| Compound | Space group | Case | experimental value | Theory | Remark | Result |
|---|---|---|---|---|---|---|
| tetragonal CrZnAl2 | #119 | keeping the WZnAl2 lattice | - | HISS | - | calculated bandgap energy 0.00 eV |
| orthorhombic NbTi3C2Si2 | #25 | - | - | r2SCAN+SOC | - | mean atomic volume 13.8 Å^3/atom |
| tetragonal KAlSnO4 | #82 | - | - | SOGGA11 | - | lowest zone-centre optic mode frequency (negative when imaginary) 86.26 cm^-1 |
| tetragonal TaRu5Si4 | #123 | under biaxial strain of +0.75% in the (110) plane | - | SevenNet-0 (machine-learned potential) | - | lowest zone-centre optic mode frequency (negative when imaginary) 44.98 cm^-1 |
| antiperovskite Lu3AlC | Pm-3m | - | - | r2SCAN | - | mean atomic volume 21.0 Å^3/atom |
| trigonal Sc2InN3 | #164 | -0.5% strain applied along the [0001] axis | - | evGW0@PBEsol | - | calculated bandgap energy 2.30 eV |
| LiIn2NbO6 | R3 | - | - | SevenNet-0+D3(BJ) (machine-learned potential) | - | C44 33.26 GPa; νH 0.304; longitudinal wave speed cL in a polycrystal 4.809 km s⁻¹; aggregate shear-wave velocity VS 2.552 km s⁻¹; Debye temperature ΘD from the average sound velocity 368.9 K |
| trigonal Hf3TiAl2C2 | #156 | - | - | PBEsol | - | C33 267.3 GPa; C44 108.7 GPa; νH 0.188; longitudinal wave speed cL in a polycrystal 5.769 km s⁻¹; aggregate shear-wave velocity VS 3.575 km s⁻¹; Debye temperature ΘD from the average sound velocity 469.2 K |
| tetragonal ScAl4P5 | #82 | - | - | LDA | doubtful: it includes the strain energy of another functional's geometry | E_form -0.63 eV/atom |
| tetragonal HfTe | #109 | [110], [001] shear strain component = +4.5% | - | TM | - | strain-induced change in total energy 7.621 meV/atom; tangential stress 2.478 GPa |
| cubic LiZrPdIn | #216 | - | - | r2SCAN | - | directionally averaged hole effective mass (harmonic mean) 0.612 m₀ |
| tetragonal CaAg2Sn | #123 | - | - | LDA | doubtful | mean carrier speed at the Fermi energy 8.446 10⁵ m/s |
| inverse Heusler Fe2NiGa | - | - | - | PBEsol+DMFT | - | largest long-lived d-shell local moment in the paramagnetic state 2.422 μ_B; maximum equal-time d-shell moment 2.673 μ_B |
| tetragonal HgTlCl | #129 | - | - | HSE06 | - | calculated bandgap energy 0.00 eV |
| CeAu2Cd | Fm-3m | - | - | r2SCAN | doubtful | E_form -0.66 eV/atom |
| orthorhombic Zr2Ni2Sn | #65 | under biaxial strain of +0.75% in the (010) plane | unstrained Zr2Ni2Sn (P4/mbm): volume = 17.05 Å³/atom (diffraction) | r2SCAN+SOC | - | mean atomic volume 17.7 Å^3/atom |
| Ti2VC3 | P-3m1 | - | - | HSE06 | - | calculated bandgap energy 0.00 eV |
| tetragonal Mg2PbGeSb4 | #82 | - | - | HSE06 | - | calculated bandgap energy 0.57 eV |
| rhombohedral CaPdH2 | #166 | - | - | PBEsol | without LO-TO splitting | top zone-centre optical mode 1861 cm^-1 |
| cubic MgSiF6 | #225 | - | - | LDA | - | mean atomic volume 12.0 Å^3/atom |
| orthorhombic AlB2PAs2 | #44 | -2% strain applied along the [010] axis | - | evGW0@r2SCAN | - | calculated lowest direct bandgap 2.084 eV |
| monoclinic KLaTi2O6 | #12 | - | - | DD-r2SCANH+SOC | - | calculated bandgap energy 6.53 eV |
| ScCu4Zn | F-43m | - | - | PBEsol | - | E_form -0.23 eV/atom |
| 2H-NbSe2 | #194 | +4.5% biaxial strain parallel to (0001), zero out-of-plane strain | - | rVV10 | - | lowest zone-centre optic mode frequency (negative when imaginary) 12.63 cm^-1 |